Calculated properties

| Compound | Symmetry | System | observed | Method | Result |
|---|---|---|---|---|---|
| HfO2 | Pmn21 | no spin | HfO2 (P21/c): volume = 11.53 Å³/atom (diffraction) | r²SCAN | volume 11.1 Å3/atom |
| Nb₃O₁₀Sr₄ | I4/mmm | - | - | r²SCAN | volume 13.8 Å3/atom |
| Cu₂La₂O₅ | Pmmn | - | - | r2SCAN+U | density 5.52 g/cm3 |
| Ga₃P₂Rh | P3m1 | - | - | r2SCAN+rVV10 | calculated energy band gap 0.00 eV |